Li3AgCl3Br (I4mm), +2% uniaxial strain along [110] by PBE -> static dielectric constant ε0 17
double perovskite Ba2ScNbO6 by PBEsol -> static dielectric constant ε0 52 [experimental value: Ba2ScNbO6 (phase not stated): static permittivity 35.7 (ceramic, microwave)]
enargite-type copper(I) tetrathiophosphate, +2.25% shear deformation between [100] and [001] by PBEsol (remark: doubtful) -> static dielectric constant ε0 11
matlockite-type yttrium oxide chloride by PBE -> static dielectric constant ε0 20
rhombohedral ScCuO2, under uniaxial strain of +2.4% in the [0001] direction by PBEsol -> static dielectric constant ε0 14
wurtzite AlSb (P63mc), -1.2% biaxial strain in the (11-20) plane by PBE (remark: doubtful) -> static dielectric constant ε0 13 [experimental value: unstrained AlSb (F-43m): static permittivity 12.04]
RbLaS2 (R-3m), +1.6% [0001] uniaxial strain, lateral dimensions fixed by PBEsol -> static dielectric constant ε0 13
lanthanum oxytelluride (La2O2Te) (I4/mmm), +1% (001) biaxial strain by PBE (remark: doubtful) -> static dielectric constant ε0 26
Ga3AlP4 (P-4m2) by PBEsol -> static dielectric constant ε0 12
ScInGaN3 (P3m1), under uniaxial strain of +0.75% in the [1-100] direction by PBE (remark: doubtful) -> static dielectric constant ε0 14
Ga2AlPAs2 (I-4m2) by PBEsol (remark: doubtful) -> static dielectric constant ε0 13
caesium calcium hydride (CsCaH3) (Pm-3m), +1% (111) biaxial strain by r2SCAN+D4 -> static dielectric constant ε0 8
MgZnO2 (R-3m) by PBE -> static dielectric constant ε0 18
LiSrP (P-62m), in the unit cell of LiBaP by PBEsol -> static dielectric constant ε0 24
AgInCl4 (C2/m), +0.75% (100) biaxial strain by PBE+D3(BJ) -> static dielectric constant ε0 7
K2TaBiO6 (Fm-3m) by PBEsol (remark: doubtful) -> static dielectric constant ε0 27
ScGaAl2N4 (P-42m), -0.8% (001) biaxial strain by PBEsol -> static dielectric constant ε0 10
caesium hexachloroplatinate (Cs2PtCl6) (Fm-3m), under uniaxial strain of -1.5% in the [001] direction by PBE -> static dielectric constant ε0 6
MgZn3O4 (P3m1), +3% uniaxial strain along [0001] by PBEsol (remark: doubtful) -> static dielectric constant ε0 9
dolomite-type MgB2SnO6 by PBE -> static dielectric constant ε0 9
Ag2PbAsI (P3m1) by PBEsol (remark: doubtful) -> static dielectric constant ε0 34
BaSrO2 (R-3m) by LDA -> static dielectric constant ε0 30
zincblende boron monophosphide by PBEsol -> static dielectric constant ε0 9 [experimental value: static permittivity 11 (cubic, 298 K)]
layered hexagonal aluminium nitride, -1.5% (10-10) biaxial strain by PBE -> static dielectric constant ε0 18 [experimental value: unstrained AlN (hexagonal, P63mc): static permittivity 8.5]